Within PBE+U, Cr2Ge4O14Pb3 [P1] is found to have a maximum local spin moment of 2.890 Bohr magnetons.

Within DFT-PBE, CrNZr2 [P6_3/mmc] is found to have a total magnetic moment per atom of 0.50 μB per atom.

CS2Ti2 [I4/mmm] was studied in rev-vdW-DF2, where its density of states N(E) averaged over approximately EF ± 0.2 eV equals 0.317 states/eV per atom.

CHg2Mn6N [P4/mmm] was studied in DFT (LDA) (remark: doubtful: it includes the strain energy of another functional's geometry), where its E_f equals 0.10 eV atom⁻¹.

Al3GaO6 [R-3] (R-3 order with 12% unlike pairs) was studied in DFT-PBE, where its ρ equals 4.508 g/cc, its average nearest-neighbour interatomic distance equals 1.882 Å, its lattice constant a equals 4.870 Å and its lattice parameter c equals 26.55 Å.

Within MACE-MPA-0 (machine-learned potential), GeO8Si2Sn [Pmmm] is found to have a volume of 9.6 Å3/atom.

zinc-blende InSb [F-43m] (at 2 GPa) was studied in DFT-r2SCAN, where its volume equals 33.8 Å3/atom. Experiment gives InSb (F-43m) at ambient pressure a volume of 34.12 Å³/atom (diffraction).

Within DFT-PBE, Ag2AuSn2 [Aea2] is found to have a density of states N(E) averaged over approximately EF ± 0.2 eV of 0.292 states/eV per atom.